Calculated properties

When trivanadium heptoxide (space group C2/c, monoclinic) is calculated with r2SCAN+rVV10, the theoretical density is 4.42 g/cm³, the formation energy ΔE_cp relative to the most competing phases is 30 meV atom⁻¹ and the energy of cohesion is 6.01 eV per atom. When KCuSc2S4 (space group R3m, rhombohedral) is calculated with HSE, the total magnetic moment per atom is 0.0 μ_B/atom. We ran r²SCAN on the (02-21) surface of Ca2AlNbO6 (space group R-3) and found that its specific surface energy is 1.4 J/m^2. When Li3Ga6N7 (space group R-3m) is calculated with HSE, the ΔH_f is -0.5 eV per atom. We ran a hybrid's calculation of manganese's light (HSE06 ΔSCF on r2SCAN+U's structure, scaled to measurement) on SrCa2Br2F4 (space group I4/mmm, tetragonal) and found that its Mn²⁺ photoluminescence (PL) energy is 2.35 eV. We ran r²SCAN on LaAl(BO3)2(10-14) surface (space group R-3, rhombohedral) and found that its ionization potential (IP) is 6.4 eV. When YHf2ZrN4 (space group P21/m, monoclinic) is calculated with r²SCAN, the average volume per atom is 12 Å³/atom. When RbAgIn2Zr2F16 (space group P-1, triclinic) is calculated with derived from HSE06, and from the study of self-trapping (r2SCAN, with the carrier's self-interaction removed), with any spin-orbit correction, the computed band gap (including any spin-orbit correction) minus the self-trapped hole level depth is 2.37 eV. We ran r²SCAN on Li4Sc3Zr7Ir8Cu3Sn6Sb4 (space group P2, monoclinic) and found that its high-frequency dielectric constant ε_∞ (r2SCAN) is 18.51. We ran GGA-PBEsol on Zr3O3N2 (space group P-1, triclinic) and found that its average volume per atom is 14 Å³/atom. We ran r2SCAN+D4 on BiCu2SbS4(001) surface (space group Pmn21, orthorhombic) and found that its specific surface energy is 0.4 J/m^2. When the (100) surface of CoTe3 (space group Im-3) (slab: large) is calculated with r²SCAN, the E_ad of H using r²SCAN is 0.32 eV.